SnSSe [P6_3mc], biaxially strained by -1.5% in the (0001) plane by PBE0@PBE -> calculated electronic band gap 1.89 eV [experiment: SnSSe (alloy, P-3m1): band gap 1.59 eV (nanostructure, diffuse reflectance)]
PbGeSSe [R3m], constrained to the PbSnSSe lattice by HSE06 -> calculated electronic band gap 0.98 eV
Ga2AlP3 [I-4m2], -0.75% biaxial strain in the (001) plane by HSE06@PBE -> calculated electronic band gap 2.20 eV
Al3GaO6 [Cm] by HSE06@PBE -> calculated electronic band gap 5.45 eV [experiment: Al3GaO6 (alloy, R-3c): band gap 7.88 eV (film, XPS energy-loss onset)]
ScInAl2N4 [Pm], under biaxial strain of +1.5% in the (100) plane, other dimensions fixed by GW (G0W0@PBE) -> calculated electronic band gap 3.03 eV
dolomite-type SrB2SnO6 [R-3] by PBE -> calculated electronic band gap 3.59 eV
cuprite-type silver oxide, shear strain of +2.4% between the [001] and [110] directions by r2SCAN0+D4 (remark: doubtful: the step to a band edge, which was taken from another method's bands, may not hold here) -> calculated electronic band gap 2.11 eV [experiment: unstrained Ag2O (Pn-3m): band gap 1.4 eV (direct, approximate)]
SrBaRhO4 [I4mm] by PBEsol -> calculated electronic band gap 0.00 eV
rock-salt rubidium bromide [Fm-3m], under biaxial strain of +3% in the (110) plane, other dimensions fixed by LDA -> calculated electronic band gap 3.99 eV [experiment: unstrained RbBr (Fm-3m): band gap 7.2 eV]
TiMo3CN3 [P3m1], shear strain of +3.38% between the [1-100] and [0001] directions by PBEsol -> calculated electronic band gap 0.00 eV
ScInN2 [P4/mmm], ε_[001] = +0.5%, uniaxial by PBEsol -> calculated electronic band gap 0.47 eV
Pb3HfZr2O9 [Cmmm] by mBJ -> calculated electronic band gap 3.56 eV
Al2AsSb [R3m] by r²SCAN -> calculated electronic band gap 0.90 eV
WMoS4 [P-6m2] by HSE06@PBE -> calculated electronic band gap 1.29 eV [experiment: WMoS4 (alloy, P63/mmc): band gap 1.4 eV (photoluminescence at ambient conditions)]
indium sulfide, atomically thin sheet by PBE -> calculated electronic band gap 1.12 eV
NiAs-type MoN [P63/mmc], -2.4% biaxial strain in the (10-10) plane by r²SCAN -> calculated electronic band gap 0.00 eV [experiment: unstrained MoN (P63mc): band gap 0 eV (a metal, no gap)]
Ag2Si2O5 [P2] by HSE06@PBE -> calculated electronic band gap 2.74 eV
Mg2AuAg [Fm-3m], biaxially strained by -1.5% in the (111) plane by PBE -> calculated electronic band gap 0.00 eV
Sc6BN7 [C2/m] by HSE06 (remark: doubtful: the step to a band edge, which was taken from another method's bands, may not hold here) -> calculated electronic band gap 1.04 eV
SnSi2Ge3 [Cc], biaxially strained by -1.5% in the (001) plane by HSE06@PBE -> calculated electronic band gap 0.89 eV
ScInGa2O6 [Cm], biaxially strained by +2% in the (001) plane by LDA -> calculated electronic band gap 1.50 eV
vanadium oxytrifluoride [Pnc2], under biaxial strain of +1.5% in the (100) plane, other dimensions fixed by PBE -> calculated electronic band gap 2.20 eV
BeCd2MgSe4 [Pmm2] by LDA -> calculated electronic band gap 1.26 eV
TiMoSi4 [Amm2] by MS2 -> calculated electronic band gap 0.00 eV